DFT results

In the lab, LuAl2 (Fd-3m) shows a Debye temperature of 384 K (MgCu2 type, calorimetric, specific heat). Calculations on cubic Laves phase LuAl$_{2}$ with PET-OMat-S (machine-learned potential) yield a longitudinal sound speed in the polycrystalline material of 5.053 km/s, a transverse elastic wave velocity in the polycrystal of 3.114 km/s and a θ$_{D}$ from elastic constants of 380.5 K.
In experiments on PtAs2 (Pa-3), the Debye temperature is 325 K (approximate). Calculations on sperrylite (PtAs$_{2}$) with SevenNet-0 (machine-learned potential) yield a longitudinal sound speed in the polycrystalline material of 4.046 km/s, a transverse elastic wave velocity in the polycrystal of 1.603 km/s and a θ$_{D}$ from elastic constants of 204.3 K.
Calculations on Mg$_{2}$Sn in Fm$\bar{3}$m (on the lattice of Mg2Ge) with SevenNet-0 (machine-learned potential) yield a longitudinal sound speed in the polycrystalline material of 4.904 km/s, a transverse elastic wave velocity in the polycrystal of 2.006 km/s and a θ$_{D}$ from elastic constants of 241.1 K.
Calculations on ScTi$_{3}$N$_{4}$ in Pm$\bar{3}$m with PET-OMAD-S (machine-learned potential) yield a longitudinal sound speed in the polycrystalline material of 9.601 km/s, a transverse elastic wave velocity in the polycrystal of 5.858 km/s and a θ$_{D}$ from elastic constants of 904.7 K.
Experimentally, LaSe (Fm-3m) has a Debye temperature of 231 K (calorimetric, low-temperature specific heat). With PET-MAD-S 1.6 (machine-learned potential), we obtain for NaCl-type LaSe a longitudinal sound speed in the polycrystalline material of 4.357 km/s, a transverse elastic wave velocity in the polycrystal of 2.279 km/s and a θ$_{D}$ from elastic constants of 248.8 K.
When SnTe (Fm-3m) is measured, the longitudinal speed of sound is 3005 m/s, the transverse speed of sound is 1838 m/s and the Debye temperature is 130 K (calorimetric, thermodynamic Debye temperature). With r²SCAN, we obtain for NaCl-type SnTe a longitudinal sound speed in the polycrystalline material of 3.674 km/s, a transverse elastic wave velocity in the polycrystal of 2.213 km/s and a θ$_{D}$ from elastic constants of 229.0 K.
Calculations on ordered Ta$_{0.5}$Nb$_{0.5}$W$_{2}$ in F$\bar{4}$3m with SevenNet-0 (machine-learned potential) yield a longitudinal sound speed in the polycrystalline material of 4.481 km/s, a transverse elastic wave velocity in the polycrystal of 1.864 km/s and a θ$_{D}$ from elastic constants of 241.8 K.
Experiment gives unstrained RbF (rock salt, Fm-3m) a longitudinal speed of sound of 3.416 km/s (295 K, Hill average of single-crystal constants, ultrasonic pulse) and a transverse speed of sound of 1.828 km/s (295 K, Hill average of single-crystal constants, ultrasonic pulse). Experiment gives unstrained RbF (rocksalt, Fm-3m) a Debye temperature of 221 K (calorimetric, low-temperature limit). Calculations on RbF in Fm-3m (on the lattice of CsF) with MACE-MPA-0+D3(BJ) (machine-learned potential) yield a longitudinal sound speed in the polycrystalline material of 2.527 km/s, a transverse elastic wave velocity in the polycrystal of 1.613 km/s and a θ$_{D}$ from elastic constants of 175.1 K.
Calculations on HfZn in Pm$\bar{3}$m with WC yield a longitudinal sound speed in the polycrystalline material of 4.117 km/s, a transverse elastic wave velocity in the polycrystal of 2.112 km/s and a θ$_{D}$ from elastic constants of 272.1 K.
With GGA-PBEsol, we obtain for SrCaSn$_{2}$O$_{6}$ in Fm$\bar{3}$m a longitudinal sound speed in the polycrystalline material of 6.951 km/s, a transverse elastic wave velocity in the polycrystal of 3.954 km/s and a θ$_{D}$ from elastic constants of 553.3 K.
In the lab, unstrained LaO (Fm-3m) shows a Debye temperature of 305 K (polycrystal, calorimetric, normal-state heat capacity). With MACE-MPA-0 (machine-learned potential), we obtain for LaO in Fm$\bar{3}$m (on the lattice of CeO) a longitudinal sound speed in the polycrystalline material of 6.420 km/s, a transverse elastic wave velocity in the polycrystal of 2.983 km/s and a θ$_{D}$ from elastic constants of 401.2 K.
Calculations on cubic CoZrF$_{6}$ with MACE-MPA-0 (machine-learned potential) yield a longitudinal sound speed in the polycrystalline material of 6.029 km/s, a transverse elastic wave velocity in the polycrystal of 2.859 km/s and a θ$_{D}$ from elastic constants of 371.8 K.
With GGA-PBE, we obtain for PbSiO4 in F-43m a longitudinal sound speed in the polycrystalline material of 5.213 km/s.
With r²SCAN, we obtain for cubic perovskite CsCdBr$_{3}$ in Pm$\bar{3}$m a longitudinal sound speed in the polycrystalline material of 3.204 km/s, a transverse elastic wave velocity in the polycrystal of 1.739 km/s and a θ$_{D}$ from elastic constants of 178.0 K.
Calculations on CsCl-type LiHg with MACE-MPA-0 (machine-learned potential) yield a longitudinal sound speed in the polycrystalline material of 2.386 km/s, a transverse elastic wave velocity in the polycrystal of 1.389 km/s and a θ$_{D}$ from elastic constants of 173.5 K.
With PET-OMat-S (machine-learned potential), we obtain for antiperovskite Co$_{3}$GaN (on the lattice of Cr3GaN) a longitudinal sound speed in the polycrystalline material of 5.586 km/s, a transverse elastic wave velocity in the polycrystal of 3.100 km/s and a θ$_{D}$ from elastic constants of 459.4 K.
With vdW-DF2, we obtain for PbGeO3 in Pm-3m a longitudinal sound speed in the polycrystalline material of 5.114 km/s, a transverse elastic wave velocity in the polycrystal of 3.071 km/s and a θ$_{D}$ from elastic constants of 429.1 K.
With PET-OMat-S (machine-learned potential), we obtain for TiC in Fm$\bar{3}$m (on the lattice of HfC) a longitudinal sound speed in the polycrystalline material of 7.397 km/s, a transverse elastic wave velocity in the polycrystal of 4.825 km/s and a θ$_{D}$ from elastic constants of 678.0 K.
With MACE-MPA-0 (machine-learned potential), we obtain for VMn$_{2}$Sn in Fm$\bar{3}$m a longitudinal sound speed in the polycrystalline material of 4.872 km/s, a transverse elastic wave velocity in the polycrystal of 2.638 km/s and a θ$_{D}$ from elastic constants of 363.3 K.
Measurements on unstrained Mg0.75Cd0.25 (P63/mmc) find a Debye temperature of 290 K (calorimetric, low-temperature limit). With CHGNet 0.3.0 (machine-learned potential), we obtain for ordered Mg$_{0.75}$Cd$_{0.25}$ in Pm$\bar{3}$m (on the lattice of Mg3Tm) a longitudinal sound speed in the polycrystalline material of 3.161 km/s, a transverse elastic wave velocity in the polycrystal of 1.432 km/s and a θ$_{D}$ from elastic constants of 164.7 K.
Calculations on rock salt GeS in Fm$\bar{3}$m with GGA-PBEsol yield a longitudinal sound speed in the polycrystalline material of 5.612 km/s, a transverse elastic wave velocity in the polycrystal of 3.434 km/s and a θ$_{D}$ from elastic constants of 422.9 K.
Calculations on MnRh$_{2}$Lu in Fm$\bar{3}$m with PET-OMat-S (machine-learned potential) yield a longitudinal sound speed in the polycrystalline material of 4.368 km/s, a transverse elastic wave velocity in the polycrystal of 2.293 km/s and a θ$_{D}$ from elastic constants of 301.2 K.
Experiment gives Te (P3121) a longitudinal speed of sound of 2610 m/s and a Debye temperature of 153 K (low temperature limit). Experiment gives Te (P3221) a transverse speed of sound of 1.41 km/s (polycrystal, 98% dense, ultrasonic pulse-echo). Calculations on Te in Pm$\bar{3}$m with MACE-MPA-0 (machine-learned potential) yield a longitudinal sound speed in the polycrystalline material of 2.919 km/s, a transverse elastic wave velocity in the polycrystal of 1.246 km/s and a θ$_{D}$ from elastic constants of 131.3 K.
Calculations on Li2GdIn in Fm-3m with PET-OMat-S (machine-learned potential) yield a longitudinal sound speed in the polycrystalline material of 3.783 km/s, a transverse elastic wave velocity in the polycrystal of 2.330 km/s and a θ$_{D}$ from elastic constants of 278.8 K.
Calculations on inverse perovskite Ba$_{3}$PbO with MACE-MPA-0 (machine-learned potential) yield a longitudinal sound speed in the polycrystalline material of 3.145 km/s, a transverse elastic wave velocity in the polycrystal of 1.804 km/s and a θ$_{D}$ from elastic constants of 184.4 K.
With GGA-PBEsol, we obtain for Na$_{3}$SbS$_{4}$ in I$\bar{4}$3m a longitudinal sound speed in the polycrystalline material of 3.377 km/s and a θ$_{D}$ from elastic constants of 176.4 K.
With MACE-MPA-0 (machine-learned potential), we obtain for SrCaHf2O6 in Fm-3m a longitudinal sound speed in the polycrystalline material of 6.523 km/s, a transverse elastic wave velocity in the polycrystal of 3.700 km/s and a θ$_{D}$ from elastic constants of 508.2 K.
As measured, unstrained GaSb (F-43m) has a longitudinal speed of sound of 4.3 km/s, a transverse speed of sound of 2.52 km/s and a Debye temperature of 265 K. With GGA-PBE, we obtain for cubic GaSb (on the lattice of AlSb) a longitudinal sound speed in the polycrystalline material of 3.915 km/s, a transverse elastic wave velocity in the polycrystal of 2.316 km/s and a θ$_{D}$ from elastic constants of 245.1 K.
With SevenNet-l3i5 (machine-learned potential), we obtain for CuAu3 in Pm-3m a longitudinal sound speed in the polycrystalline material of 3.198 km/s, a transverse elastic wave velocity in the polycrystal of 1.194 km/s and a θ$_{D}$ from elastic constants of 158.0 K.
With SevenNet-l3i5 (machine-learned potential), we obtain for Ru$_{3}$Sb in Pm$\bar{3}$m a longitudinal sound speed in the polycrystalline material of 5.192 km/s, a transverse elastic wave velocity in the polycrystal of 1.952 km/s and a θ$_{D}$ from elastic constants of 266.1 K.
With PET-OMAD-S (machine-learned potential), we obtain for MgS in Fm$\bar{3}$m (on the lattice of MgSe) a longitudinal sound speed in the polycrystalline material of 6.060 km/s, a transverse elastic wave velocity in the polycrystal of 3.724 km/s and a θ$_{D}$ from elastic constants of 449.3 K.
Calculations on normal spinel Zn$_{2}$SnO$_{4}$ with MACE-MPA-0 (machine-learned potential) yield a longitudinal sound speed in the polycrystalline material of 5.915 km/s, a transverse elastic wave velocity in the polycrystal of 2.797 km/s and a θ$_{D}$ from elastic constants of 409.7 K.